Computed values

## MnNi5 [P-62m], -1.5% biaxial strain in the (0001) plane
MEAM (force field) results
volume: 11.0 Å³ per atom

## cubic lithium orthotantalate [I4̄3m]
PBEsol results
volume: 9.3 Å³ per atom
experiment: Li3TaO4 (C2/c): volume 9.43 Å³/atom (293 K, diffraction)

## rhombohedral TcCuF₆ [R3̄], ε_biax = +0.75% in the (0001) plane
r²SCAN results
volume: 12.2 Å³ per atom

## tetragonal TaMnCo₂ [P4/mmm], all spins aligned parallel
LDA results
volume: 11.6 Å³ per atom